tetragonal ScTaO4 in No. 115 / SevenNet-0 (machine-learned potential) (remark: without LO-TO splitting) / top optical phonon: 668 cm-1
tetragonal Sr3CuFe2O6 in No. 123, +2.25% strain along the [100] axis, no transverse cell relaxation / MACE-MPA-0 (machine-learned potential) / energy relative to the unstrained cell: 4.230 meV/atom / uniaxial stress, positive in tension: 4.137 GPa
trigonal CoPd in No. 156 / GGA-PBE / volume: 13 Å³/atom
monoclinic In2AlGaAs4 in No. 6 / GGA-PBE / lattice constant a: 6.896 Å / lattice constant b: 4.201 Å / lattice constant c: 7.298 Å / density: 4.917 g/cm³ / mean distance to the nearest neighbour: 2.529 Å / β of the conventional cell: 90.09 °
trigonal Cu2InScO4 in No. 164 / revPBE / mean electron mass: 0.48 m_e
SnGeTe2 in Cm, +3.6% shear strain between [001] and [010] / LDA / energy relative to the unstrained cell: 4.471 meV/atom / shear stress: 1.401 GPa
tetragonal B2SbAs in No. 115 / GGA-PBEsol / density: 5.764 g/cm³ / mean distance to the nearest neighbour: 2.141 Å / lattice constant a: 3.537 Å / lattice constant c: 5.027 Å / mean distance from the As site to its 4 nearest neighbours: 2.110 Å
orthorhombic CoMnNiS4 in No. 74 / GGA-PBE / density of states within about 0.4 eV of the Fermi level: 0.537 states/eV per atom / spin polarisation near the Fermi level: -5.24 % / largest spin moment on one atom: 2.707 μB
tetragonal SrFeCO2 in No. 123, +1.5% strain along the [001] axis, no transverse cell relaxation / r2SCAN+rVV10 / density of states within about 0.2 eV of the Fermi level: 0.225 states/eV per atom / spin polarisation near the Fermi level: 14.20 % / largest spin moment on one atom: 2.965 μB
rhombohedral Ti8C5 in No. 166, -0.75% [0001] uniaxial strain / GGA-PBE / volume: 12 Å³/atom
trigonal Mo4SSe7 in No. 156, (0001) in-plane biaxial strain of -1% / PET-OMat-S+D3(BJ) (machine-learned potential) / volume: 19 Å³/atom
trigonal B2NP in No. 156 / GGA-PBE (remark: without LO-TO splitting) / top optical phonon: 955 cm-1
tetragonal MnCoNi6 in No. 123, (001) in-plane biaxial strain of -0.8% / GGA-PBEsol / strain normal to the (001) plane: 0.870 %
calcite-type ZnCO3, (10-10) plane strained biaxially by -3%, remaining dimensions unchanged / HSE06@PBE / theoretical smallest direct gap: 6.877 eV
orthorhombic NbW3C2N2 in No. 25, (001) in-plane biaxial strain of -2% / GGA-PBEsol / theoretical band gap: 0.0 eV
BiSbSe3, sheet / GGA-PBE / ionization energy: 5.6 eV
orthorhombic Sr2BiTaO6 in No. 25 / WC / volume: 17 Å³/atom
monoclinic In3Cu5O4 in No. 12, pressurized to 20 GPa / GGA-PBEsol / density of states within about 0.4 eV of the Fermi level: 0.274 states/eV per atom
orthorhombic Fe2PtPd in No. 63 / GGA-PBE / density of states within about 0.4 eV of the Fermi level: 0.767 states/eV per atom / spin polarisation near the Fermi level: -52.30 % / largest spin moment on one atom: 2.964 μB / energy relative to the Pmmm order: 0.760 meV/atom
trigonal MgGeN2 in No. 156 / GGA-PBE / bulk modulus: 128 GPa
orthorhombic CdHgS2 in No. 31 / Stillinger-Weber (force field) (remark: without LO-TO splitting) / top optical phonon: 371 cm-1
monoclinic Lu3In2N5 in No. 12 / LDA / mean electron mass: 0.38 m_e
rhombohedral ScAlN2 in No. 166, (10-10) in-plane biaxial strain of +1% / GGA-PBEsol / theoretical band gap: 0.7 eV
Bh-ordered CoPt / PET-OMat-S (machine-learned potential) / bulk modulus: 208 GPa
orthorhombic AlB3N4 in No. 44, pressurized to 4.5 GPa / GFN1-xTB (tight binding) / lowest optical phonon at the zone centre (negative if imaginary): -323.8 cm⁻¹
tetragonal WMoGeSi3 in No. 99 / revTPSS / density of states within about 0.2 eV of the Fermi level: 0.107 states/eV per atom
rhombohedral SiGe in No. 166, +2% [11-20] uniaxial strain / PET-OMat-S (machine-learned potential) (remark: without LO-TO splitting) / top optical phonon: 457 cm-1; vs expt.: Si0.5Ge0.5 (diamond-type random alloy, Fd-3m): highest zone-centre phonon = 490 cm⁻¹ (film, 300 K, Raman scattering)
zinc-blende ZnO / GGA-PBEsol / energy of formation: -1.5 eV/atom; vs expt.: ZnO (P63mc): formation enthalpy = -84.4 kcal/mol (298 K)
Rb3CrBr6 in I4/mmm, at 8 GPa / r²SCAN / largest spin moment on one atom: 2.876 μB
monoclinic Ta5Nb in No. 10 / GGA-PBEsol / shortest distance from Ta to its first shell of neighbours: 2.829 Å / longest distance from Ta to its first shell of neighbours: 3.306 Å
rhombohedral MgSnAs2 in No. 160, +1.5% strain along the [11-20] axis, no transverse cell relaxation / GGA-PBEsol / mean distance to the nearest neighbour: 2.593 Å / shortest distance from Mg to its first shell of neighbours: 2.550 Å / longest distance from Mg to its first shell of neighbours: 2.727 Å
rhombohedral Fe4Co in No. 166 / GGA-PBEsol / net moment: 2.4 μB/atom